{"formula": "AlB2-type scandium diboride", "xc": "isotropic Eliashberg theory in PBEsol", "superconducting temperature by isotropic Eliashberg theory [K]": 0.0}
{"formula": "zirconium silicon sulfide (ZrSiS)", "sg": "I4/mmm, tetragonal", "xc": "isotropic Eliashberg theory in PBEsol", "superconducting temperature by isotropic Eliashberg theory [K]": 0.0}
{"formula": "Ge1 La1 O1 Zn1", "sg": "P4/nmm, tetragonal", "xc": "isotropic Eliashberg theory in PBEsol", "superconducting temperature by isotropic Eliashberg theory [K]": 1.8}
{"formula": "Ta-Nb compound Ta2Nb", "sg": "Fmmm, orthorhombic", "xc": "isotropic Eliashberg theory in PBEsol", "superconducting temperature by isotropic Eliashberg theory [K]": 9.7}
{"formula": "SrSnP (strontium tin phosphide)", "sg": "P4/nmm, tetragonal", "xc": "isotropic Eliashberg theory in r²SCAN", "superconducting temperature by isotropic Eliashberg theory [K]": 1.3, "measured": "superconducting temperature = 2.3 K (by heat capacity, on a single crystal)"}
{"formula": "Zr3TcH8 (zirconium technetium hydride)", "sg": "Pm-3m, cubic", "xc": "isotropic Eliashberg theory in PBEsol", "superconducting temperature by isotropic Eliashberg theory [K]": 0.4}
{"formula": "TiCuSn", "sg": "P63mc", "xc": "isotropic Eliashberg theory in PBEsol", "superconducting temperature by isotropic Eliashberg theory [K]": 0.0}
{"formula": "Ta-V-Os compound TaVOs", "sg": "P3m1, trigonal", "xc": "isotropic Eliashberg theory in PBEsol", "superconducting temperature by isotropic Eliashberg theory [K]": 0.0}
{"formula": "ThRhSi (thorium rhodium silicide)", "sg": "P63/mmc, hexagonal", "xc": "isotropic Eliashberg theory in PBEsol", "superconducting temperature by isotropic Eliashberg theory [K]": 12.9}
{"formula": "CaTi2N3 (calcium titanium nitride)", "sg": "P-3m1, trigonal", "xc": "isotropic Eliashberg theory in PBEsol", "superconducting temperature by isotropic Eliashberg theory [K]": 7.2}
{"formula": "Ti3SiC2", "sg": "P63/mmc", "xc": "isotropic Eliashberg theory in PBEsol", "superconducting temperature by isotropic Eliashberg theory [K]": 0.0}
{"formula": "TiWC2 (titanium tungsten carbide)", "sg": "R-3m, rhombohedral", "xc": "isotropic Eliashberg theory in PBEsol", "superconducting temperature by isotropic Eliashberg theory [K]": 8.2}
{"formula": "La2TlH2 (lanthanum thallium hydride)", "sg": "I4/mmm, tetragonal", "xc": "isotropic Eliashberg theory in r²SCAN", "superconducting temperature by isotropic Eliashberg theory [K]": 0.4}
{"formula": "Ca-Y-Sn compound CaYSn6", "sg": "Fm-3m, cubic", "xc": "isotropic Eliashberg theory in PBEsol", "superconducting temperature by isotropic Eliashberg theory [K]": 3.0}
{"formula": "In-Pb-Sn compound In2Pb4Sn", "sg": "R-3m, rhombohedral", "xc": "isotropic Eliashberg theory in PBEsol", "superconducting temperature by isotropic Eliashberg theory [K]": 5.4}
{"formula": "Cu-Ga-Al compound CuGaAl", "sg": "P4mm, tetragonal", "xc": "isotropic Eliashberg theory in r²SCAN", "superconducting temperature by isotropic Eliashberg theory [K]": 0.0}
{"formula": "Sc-Rh-Pd-Pb compound ScRhPdPb", "sg": "I-4m2, tetragonal", "xc": "isotropic Eliashberg theory in PBEsol", "superconducting temperature by isotropic Eliashberg theory [K]": 0.0}
{"formula": "Li3Cu2Be", "sg": "C2/m", "xc": "isotropic Eliashberg theory in PBEsol", "superconducting temperature by isotropic Eliashberg theory [K]": 0.4}
{"formula": "Sr-Mg-Cd compound Sr6MgCd", "sg": "P4/mmm, tetragonal", "xc": "isotropic Eliashberg theory in PBEsol", "superconducting temperature by isotropic Eliashberg theory [K]": 0.0}
{"formula": "Ca-Ag-Ga compound Ca2AgGa", "sg": "Fm-3m, cubic", "xc": "isotropic Eliashberg theory in PBEsol", "superconducting temperature by isotropic Eliashberg theory [K]": 0.3}
{"formula": "Li-Pd-Be-Al compound LiPdBeAl", "sg": "F-43m, cubic", "xc": "isotropic Eliashberg theory in PBEsol", "superconducting temperature by isotropic Eliashberg theory [K]": 0.9}
{"formula": "Nb3N4 (niobium nitride)", "sg": "P-6m2, hexagonal", "xc": "isotropic Eliashberg theory in PBEsol", "superconducting temperature by isotropic Eliashberg theory [K]": 7.3}
{"formula": "Li2Cu3Al", "sg": "R-3m", "xc": "isotropic Eliashberg theory in PBEsol", "superconducting temperature by isotropic Eliashberg theory [K]": 0.0}
{"formula": "Pd1 Po2 Pt1", "sg": "P-3m1, trigonal", "xc": "isotropic Eliashberg theory in PBEsol", "superconducting temperature by isotropic Eliashberg theory [K]": 1.1}